DFT results

compound  symmetry  system  functional  computed band gap [eV]  experiment
silver antimonide Ag2Sb  C2/c, no. 15  -  HSE  0.00  -
sodium tantalum nitride NaTaN2  R-3m, no. 166  -  r²SCAN  1.59  -
Al4As2PSb  I-4  on the lattice of Ga4As2PSb  HISS+SOC  1.80  -
TiTa2Si2C5  P3m1, no. 156  -  AM05  0.00  -
Mn2CoSn intermetallic  F-43m, no. 216  ε_[111] = -2.4%, uniaxial  PBEsol+SOC  0.00  -
Sr2CN2F2  P-3m1, no. 164  +1% [1-100] uniaxial strain, lateral dimensions fixed  HISS  5.53  -
strontium tin nitride SrSnN2  I-42d, no. 122  -  HSE  2.26  -
SrAgSn3 intermetallic  I4mm, no. 107  -  HSE  0.00  -
vanadium niobium nitride VNbN2  Pmm2, no. 25  -  HSE12s  0.00  -
MgCdSn2P4  I-4  -  HSE  1.67  -
indium gallium telluride InGaTe3  Cmc21, no. 36  ε_[100] = +4.5%, uniaxial  SCAN+rVV10  0.35  -
TiCr2  Fd-3m  -1.5% biaxial strain in the (001) plane  HSEsol  0.00  -
calcium indium sulfide Ca2In2S5  P-3m1, no. 164  -1.6% biaxial strain parallel to (0001)  HSE06+D3  1.86  -
1T-HfSe2  P-3m1  -0.8% uniaxial strain along [1-100]  DD-PBE0  0.92  unstrained HfSe2 (P-3m1): band gap = 1.31 eV (20 K, transmittance and thermoreflectance)
Pb3SeO4I2  Amm2, no. 38  -  CAM-B3LYP  4.63  -
Rb2NaLiTe2  P-4m2  -  mTASK  5.59  -
aluminum antimonide AlSb  P42/mnm, no. 136  ε_[110] = -0.5%, uniaxial  LC-ωPBE  5.41  unstrained AlSb (zincblende, F-43m): band gap = 1.65 eV
ScRu3C  Pm-3m  -  HSE  0.00  -
Li3ClI2  Imm2, no. 44  +0.75% biaxial strain parallel to (001)  HSE  5.21  -
cobalt germanide CoGe2  Fm-3m, no. 225  -  SCAN+rVV10  0.00  CoGe2 (phase not stated): band gap = 0 eV (metallic, no gap)
indium gallium phosphide In5GaP6  P31m, no. 157  -  HSE  1.53  -
scandium aluminum nitride ScAl2N3  Imm2, no. 44  -  SCAN  2.98  -
strontium lithium fluoride SrLi6F8  R-3, no. 148  -  B3LYP  10.09  -
magnesium lead tin sulfide Mg2Pb2SnS5  R3m, no. 160  at p = 2 GPa  HSE  0.62  -
SrCaAu2Ga2  P-3m1  -1.5% uniaxial strain along [1-100]  GGA-PBEsol  0.00  -
Au4SrAs2  R-3m  -  r²SCAN  0.00  -
Ga2O3  Pbcn  -  DD-r2SCANH  5.41  Ga2O3 (β, monoclinic): band gap = 4.8 eV (approximate)
scandium indium aluminum nitride ScInAl2N4  Cm, no. 8  -  HSE  3.43  -
BaAl2Te4  Cccm  -  HSE  2.38  -
barium strontium oxide BaSr2O3  Immm, no. 71  -  HSE  3.91  -
strontium magnesium tin nitride SrMg3SnN4  Cm, no. 8  -  optB86b-vdW  1.04  -
barium strontium oxide Ba2SrO3  Cmcm, no. 63  -  evGW0@PBEsol  4.08  -